Computed values

monoclinic La2NpO6 in #12
functional: r²SCAN
formation energy: -3.5 eV/atom

hexagonal YScSe3 in #194
functional: r²SCAN+rVV10
volume: 28 Å³/atom

tetragonal Ta2N3 in #115
functional: GGA-PBE
formation energy: -1.0 eV/atom

Bi8Te3 in R-3m
functional: vdW-DF3-opt2
net magnetic moment: 0.0 μB/atom

hexagonal SrAgAs in #194
functional: HSE06
calculated least direct gap: 0.34 eV
density: 5.98 g/cm³

hexagonal SrAgSb in #187
functional: r²SCAN
density: 6.00 g/cm³
energy above competing phases: 60 meV/atom
cohesive energy: 3.22 eV/atom
states at Fermi level: 0.13 per eV per atom

orthorhombic TlMnO(PO4) in #62
functional: r²SCAN+U
volume: 14 Å³/atom

monoclinic CsHgSeF in #12
functional: HSE06
net magnetic moment: 0.0 μB/atom

tetragonal LaRu4B4 in #86
functional: r²SCAN
density of B p states at the Fermi level: 0.098 per eV per atom of any kind

La3SbTe3 in R3c
functional: r²SCAN+rVV10
formation energy: -1.8 eV/atom

monoclinic Ni2Mn3O8 in #12
functional: GGA-PBE
largest atomic moment: 2.35 μB
magnetisation: 0.45 T
lead of parallel spins over the best other order: -140 meV per magnetic atom

cubic YMgAu2 in #225
functional: r²SCAN
volume: 21 Å³/atom

LaPO4 in I41/amd
functional: r²SCAN
formation energy: -3.3 eV/atom
measured: LaPO4 (monoclinic, P21/c): formation enthalpy = -1912.5 kJ/mol (298 K)

orthorhombic PbLuCuS3 in #63, gap: HSE06, wavelength: 589, thickness: 500
functional: r²SCAN+rVV10 with independent particles and HSE06's gap, at long wavelengths
long-wave refractive index by independent particles: 2.89
long-wave birefringence by independent particles: 0.094

WMn8Ni in P4/m
functional: r²SCAN
formation energy: 0.0 eV/atom

Hf5Os2Ir4Sn3 in R3m
functional: GGA-PBE
volume: 19 Å³/atom

triclinic AgFeCl6 in #2
functional: r²SCAN+U+rVV10
volume: 24 Å³/atom

cubic KNi2F6 in #225
functional: PBE+U
net magnetic moment: 0.3 μB/atom

SbAsF8 in P1
functional: r²SCAN+D3
formation energy: -2.4 eV/atom

monoclinic SrPt2As2 in #14
functional: r²SCAN
formation energy: -0.9 eV/atom

BaSc2S4 in R-3m
functional: GGA-PBE
volume: 26 Å³/atom

Ge in I4/mmm
functional: r²SCAN
volume: 21 Å³/atom
measured: Ge (Fd-3m): volume = 22.64 Å³/atom (298 K, diffraction)

cubic Ir2As in #225
functional: r²SCAN
calculated band gap: 0.0 eV

IrPSe in Pmn21
functional: r²SCAN
net magnetic moment: 0.0 μB/atom

tetragonal WOCl3 in #102
functional: HSE06
calculated band gap: 1.3 eV

orthorhombic KBiFe2O5 in #60
functional: r²SCAN+rVV10
formation energy: -1.7 eV/atom

BaY(BO3)(CO3) in P21/m
functional: GGA-PBE
formation energy: -2.7 eV/atom

Li2Ti2O5 in Ccc2
functional: GGA-PBE
formation energy: -2.8 eV/atom

YCoC2H in Amm2
functional: r²SCAN
volume: 10 Å³/atom

triclinic CsMnVO4 in #1
functional: r²SCAN+U
formation energy: -2.3 eV/atom

double perovskite Sr2AlTaO6
functional: r²SCAN
volume: 12 Å³/atom

orthorhombic KCuO in #63
functional: r²SCAN
density: 3.09 g/cm³
energy above competing phases: 19 meV/atom
cohesive energy: 3.60 eV/atom
measured: KCuO (KAgO type, I-4m2): density = 3.32 g/cm³ (X-ray density)